{"compound": "Pt3Ti(100) surface", "space_group": "I4/mmm", "system": "9.7 Å slab", "method": "r2SCAN", "work function [eV]": 4.74, "measured": "Pt3Ti (Pm-3m): work function 5.02 eV (single crystal, (111) face, ultraviolet photoelectron spectroscopy)"}
{"compound": "Mo5WTa2", "space_group": "Fmmm", "method": "TM", "volume [Å³ per atom]": 16.1}
{"compound": "CaCu9Cd2", "space_group": "P4/mbm", "system": "(100) surface, 4.1 Å film", "method": "HISS", "computed band gap [eV]": 0.00}
{"compound": "BiCuCa", "space_group": "P4/nmm", "system": "Sb_Bi, 1-in-8 replacement", "method": "HSEsol", "density of states within about 0.4 eV of the Fermi level [states/eV per atom]": 0.073}
{"compound": "RuMgO4(001) surface", "space_group": "P21/c", "system": "5.0 Å slab", "method": "HSE06", "computed band gap [eV]": 1.40}
{"compound": "ZnPdNbTi", "space_group": "P4mm", "method": "r²SCAN+D3(BJ)", "computed band gap [eV]": 0.00}
{"compound": "Zr2SrBaO6", "space_group": "Imm2", "method": "HSE06", "remark": "doubtful: it includes the strain energy of another functional's geometry", "energy of mixing from SrZrO3 and BaZrO3 in the Imma structure [meV/atom]": 10.24}
{"compound": "SrTaIr", "space_group": "P4/nmm", "method": "r²SCAN-L", "density of states within about 0.4 eV of the Fermi level [states/eV per atom]": 0.751}
{"compound": "Zr2ScMg", "space_group": "P4mm", "method": "PBEsol", "remark": "without LO-TO splitting", "highest zone-center phonon frequency [cm⁻¹]": 233}
{"compound": "AlInSe2", "space_group": "C2/c", "method": "TASK", "computed smallest direct gap [eV]": 1.937}
{"compound": "InFeHf2(110) surface", "space_group": "P4/mmm", "system": "8.6 Å slab", "method": "HISS", "computed band gap [eV]": 0.00}
{"compound": "In4Ga4SSe7", "space_group": "Cm", "system": "Sn substituting for Ga (site 1 of 4), 1 in 8", "method": "HSE06+D3(BJ)", "remark": "doubtful: it includes the strain energy of another functional's geometry", "substitution energy [eV]": 1.60}
{"compound": "CuHf4Si", "space_group": "P4/mcc", "method": "HSE06", "density of states within about 0.4 eV of the Fermi level [states/eV per atom]": 0.736}
{"compound": "MnNi6Sb", "space_group": "P-6m2", "method": "PBEsol", "remark": "not the ground state", "elastic constant C13 [GPa]": 125.8, "elastic constant C33 [GPa]": 346.3, "elastic constant C44 [GPa]": 61.24, "largest spin moment on one atom [μB]": 3.381, "Poisson's ratio (Hill average)": 0.329}
{"compound": "ScSbSe3", "space_group": "R3m", "method": "LDA", "lowest optical phonon at the zone centre (negative if imaginary) [cm⁻¹]": 59.36}
{"compound": "Mo2Ti3(0001) surface", "space_group": "R-3m", "system": "9.1 Å slab", "method": "HSE12s", "density of states within about 0.2 eV of the Fermi level [states/eV per atom]": 1.080}
{"compound": "Ag3Gd3Si2Ge", "space_group": "P-62m", "method": "r2SCAN", "formation energy [eV per atom]": -0.61}
{"compound": "HgBe3S4", "space_group": "P-43m", "method": "r2SCAN", "volume [Å³ per atom]": 17.1}
{"compound": "germanium(001) surface", "space_group": "P42/mnm", "system": "H-terminated 10.0 Å slab", "method": "HSE06", "distance between the film's outermost nuclei other than H [Å]": 7.540, "shortest distance between two atoms other than H [Å]": 2.459}
{"compound": "NiCaO3", "space_group": "I4/mcm", "method": "r2SCAN", "net magnetic moment [μB per atom]": 0.00}
{"compound": "SnWV4", "space_group": "Cmmm", "method": "LDA", "remark": "doubtful: it includes the strain energy of another functional's geometry", "energy of mixing from V5Sn and W5Sn in the Cmmm structure [meV/atom]": 74.20}
{"compound": "GaNi3Ca2Si4", "space_group": "C222", "system": "Co_Ni (4-fold site), 1-in-9 replacement", "method": "PET-OMat-S (machine-learned potential)", "substitution energy [eV]": 0.38}
{"compound": "VRbP2S7", "space_group": "C2", "system": "neutral interstitial vanadium, 33-atom cell, μi = μi(pure element)", "method": "PBEsol", "remark": "doubtful: a label or description may not fit the structure that was computed", "formation energy [eV]": -0.70}
{"compound": "Ni2ZrSi2", "space_group": "I4/mmm", "system": "W_Zr, 1-in-5 replacement", "method": "optPBE-vdW", "density of states within about 0.4 eV of the Fermi level [states/eV per atom]": 0.569}